Task: estimate the r²SCAN result for rhombohedral Hf3Ru4Ga (#166).
Answer: bulk modulus B 212 GPa

Q: What does r²SCAN give for trigonal SrCaMg2Si2 (#164)?
A: The bulk modulus B is 45 GPa.

Q: What does r2SCAN+U give for rhombohedral MgZnMn2O6 (#146)?
A: The bulk modulus B is 185 GPa.

Q: What does r2SCAN+rVV10 give for hexagonal Ti3SbTe3 (#176)?
A: The bulk modulus B is 46 GPa.

Task: estimate the r2SCAN+rVV10 result for triclinic C6H18FeHgN4S5Sb2 (#2).
Answer: bulk modulus B 18 GPa

Task: estimate the r²SCAN result for SrMg2Zn (Cmcm).
Answer: bulk modulus B 31 GPa

Q: What does r2SCAN+rVV10 give for orthorhombic InSnF3 (#63)?
A: The bulk modulus B is 20 GPa.

Q: What does r2SCAN+rVV10 give for monoclinic Y6Sn2TeSe3 (#12)?
A: The bulk modulus B is 69 GPa.

Q: What does r²SCAN give for orthorhombic Hf2Ni3Pt3 (#47)?
A: The bulk modulus B is 224 GPa.

Q: What does r²SCAN give for Y2MgAl3 (P63/mmc)?
A: The bulk modulus B is 72 GPa.

Q: What does r2SCAN+rVV10 give for triclinic C6H3N2SBr (#2)?
A: The bulk modulus B is 12 GPa.

Task: estimate the r²SCAN result for rhombohedral Ti3Co4Zn (#166).
Answer: bulk modulus B 167 GPa

Task: estimate the r²SCAN result for orthorhombic Y6Rh5Zn (#71).
Answer: bulk modulus B 106 GPa

Q: What does r²SCAN give for rhombohedral Mn4SnSe8 (#166)?
A: The bulk modulus B is 33 GPa.

Q: What does r²SCAN give for orthorhombic AgScSnSe3 (#63)?
A: The bulk modulus B is 40 GPa.

Task: estimate the r2SCAN+rVV10 result for rhombohedral BS (#160).
Answer: bulk modulus B 61 GPa
When BS (rhombohedral r-BS, R-3m) is measured, the bulk modulus is 42.2 GPa (powder, 300 K, synchrotron X-ray diffraction in diamond anvil cell).